Calculated properties

We ran r2SCAN with independent particles and HSE06's gap, at 589 nm on stolzite (lead tungsten oxide) (at the r2SCAN geometry) and found that its refractive index is 2.23 and its birefringence is 0.0708. In experiments on it, the refractive index is 2.3 (single crystal) and the size of the birefringence is 0.08 (stolzite, at 589 nm).
When tetragonal Ti₂Sm₂O₅S₂ (I4/mmm) is calculated with r2SCAN+rVV10, the lattice constant a is 3.808 Å and the lattice constant c is 23.042 Å. When it is measured, a = 3.819, c = 22.964 Å (diffraction).
When lacunar spinel Nb₄GaS₈ is calculated with r2SCAN-L, the spin moment of Nb is 0.08 μB.
We ran PBEsol-1/2 on orthorhombic caesium tin iodide (Pnma) (based on the r²SCAN-rVV10 crystal structure) (remark: it relaxed far from the starting structure) and found that its calculated band gap is 1.81 eV.
We ran DFT-HSE06 on Eu3Sb4S9 (Pnma) (on the r2SCAN structure) and found that its calculated band gap is 0.49 eV.
We ran r2SCAN+rVV10 on huntite-type yttrium aluminium borate and found that its volume is 8.9 Å³/atom. As measured, it has a volume of 9.02 Å³/atom (diffraction).
When ilmenite nickel titanium trioxide is calculated with PBE+D3 (remark: D3 may have made this false; without LO-TO splitting), the highest zone-center phonon frequency is 658 cm-1. Experiment gives NiTiO3 (R-3) a highest zone-centre phonon of 705 cm⁻¹ (powder, Raman spectroscopy).
We ran BEEF-vdW on YbAs (Fm-3m) and found that its elastic constant C33 is 128 GPa, its elastic constant C44 is 14.1 GPa and its elastic constant C66 is 14.1 GPa. Experimentally, it has a C44 of 47 GPa (NaCl structure, single crystal, Brillouin scattering).
We ran r2SCANh on NaB3O5 (P21/c) and found that its lattice constant a is 8.909 Å, its lattice constant b is 11.061 Å, its lattice constant c is 12.041 Å and its cell angle β is 90.39 degrees.
We ran evGW0 on olivine-type cadmium orthogermanate (at the r2SCAN geometry) and found that its calculated least direct gap is 3.50 eV.
We ran r2SCAN0 on α-indium monochloride and found that its calculated least direct gap is 3.72 eV.
We ran HSE06+D3 on monoclinic sodium trihydrogen selenite (P2₁/c) and found that its volume is 11.6 Å³/atom.
We ran SCAN on rocksalt strontium monoselenide (remark: without LO-TO splitting) and found that its highest zone-center phonon frequency is 141 cm-1. In the lab, SrSe (Fm-3m) shows a zone-centre TO phonon of 141 cm⁻¹.
We ran PBE0 on tetragonal silver indium disulfide and found that its volume is 24.8 Å³/atom. Experimentally, it has a volume of 24.16 Å³/atom (diffraction).
When orthorhombic Lu₇CsSe₁₁ (Cmce) is calculated with DFT-r2SCAN, the formation energy is -2.08 eV/atom.
When Ba2B6O9(OH)4 (P21) is calculated with vdW-DF3-opt2, the calculated band gap is 5.39 eV.
We ran HSE06, corrected for spin-orbit coupling on orthorhombic ZnCs₂Ge₃Te₈ (P2₁2₁2₁) and found that its calculated least direct gap is 1.25 eV. When ZnCs2Ge3Te8 (P212121) is measured, the band gap is 1.07 eV (orthorhombic).
We ran revTPSS on hexagonal bismuth tellurium chloride (P6₃mc) and found that its formation energy is -0.61 eV/atom. Measurements on it find a formation enthalpy of -165.2 kJ/mol, or -0.5709 eV/atom (298 K, from decomposition vapour pressure data).
When cubic Al₂Ca₃Si₃O₁₂ (Ia3̄d) is calculated with DFT-r2SCAN, the longitudinal speed of sound is 9.36 km/s, the transverse speed of sound is 5.49 km/s and the Debye temperature is 831 K. In experiments on it, the longitudinal speed of sound is 9.29 km/s (grossular garnet, 300 K, isotropic average from elastic moduli), the transverse speed of sound is 5.5 km/s (from the shear modulus) and the Debye temperature is 824 K (grossular garnet, 300 K).
We ran LAK on orthorhombic Tb₂Ba₃P₄S₁₆ (Pbcn) and found that its formation energy is -1.39 eV/atom.
We ran vdW-DF-cx on Cu3Au-type Cu₃Pd and found that its volume is 12.3 Å³/atom. In experiments on it, the volume is 12.56 Å³/atom (diffraction).
We ran DFT-PBE on orthorhombic cesium sulphate and found that its volume is 21.5 Å³/atom. Experiment gives it a volume of 20.13 Å³/atom (diffraction).
We ran optB88-vdW on rutile iridium(IV) oxide and found that its lattice constant a is 4.520 Å and its lattice constant c is 3.189 Å. In the lab, it shows a = 4.499, c = 3.146 Å (rutile).
We ran rev-vdW-DF2 on monoclinic zirconium triselenide (P2₁/m) and found that its volume is 23.9 Å³/atom. As measured, it has a volume of 23.74 Å³/atom (diffraction).